First-principles data

Formula; Space group; Theory; E_f [eV atom⁻¹]; expt.
La₂CoSn₄; #38; DFT (r2SCAN); -0.62; -
K₂MnBr₅; #63; r2SCAN+rVV10; -1.46; -
Tl₃TaO₄; #44; DFT (r2SCAN); -1.77; -
BaAu₂GeSe₄; #20; r2SCAN+rVV10; -0.79; -
Al₂Te₃; #9; r2SCAN+rVV10; -0.52; Al2Te3 (phase not stated): formation enthalpy = -318.8 kJ/mol (298 K)
Sc3Mg4Al; Im-3m; DFT (r2SCAN); -0.01; -
SnH6S2Cl6; P213; r2SCAN+rVV10; -0.68; -
La₃MgN; #221; DFT (PBEsol); -0.64; -
Ca2ZnN; Cmcm; DFT (r2SCAN); -0.66; -
MgTi₄N₅; #71; DFT (r2SCAN); -1.80; -
Mg₄In₂N; #141; DFT (r2SCAN); -0.40; -
CaMnO3; R-3; r2SCAN+U; -2.50; CaMnO3 (Pnma): formation enthalpy = -2.566 eV/atom (powder)
CuCd₄Se₅; #119; DFT (r2SCAN); -0.61; -
galena (PbS); #225; r2SCAN+rVV10; -0.67; formation enthalpy = -24 kcal/mol (galena, 298 K)
Ba₂Bi₃; #71; r2SCAN+rVV10; -0.95; -
HoTiFe₈Co₃; #44; DFT (r2SCAN); -0.07; -
Si₃C; #115; DFT (r2SCAN); 0.26; -
BaSr2Ti2O7; I4/mmm; hybrid DFT (HSE06); -3.19; -
KSbSe₂; #2; r2SCAN+rVV10; -0.81; -
Hf₄C₃N; #166; DFT (r2SCAN); -1.36; -
Zr₄BN₂; #63; DFT (r2SCAN); -1.34; -
GdYV₂O₈; #119; r2SCAN+U; -3.20; -
Zr₄MoC₄; #87; DFT (r2SCAN); -0.77; -
GaAs; -; DFT (r2SCAN); -0.45; formation enthalpy = -17 kcal/mol (298 K)